quaternary Heusler MnRhCoSn: theory against experiment

Lattice constant a. Calculations give 6.144 Å with r2SCAN and 6.076 Å with PBEsol. In the lab it is 6.149 Å (powder XRD).

Net moment. Calculations give 1.241 μB/atom with LDA, 1.253 μB/atom with PBEsol, 1.292 μB/atom with r2SCAN, 1.255 μB/atom with PBEsol+SOC, 1.353 μB/atom with HSE06, 1.257 μB/atom with TPSS, 1.268 μB/atom with MS-B86bl and 1.257 μB/atom with SOGGA11. In the lab it is 1.208 μB (saturation moment per atom, 5 K, SQUID magnetometry).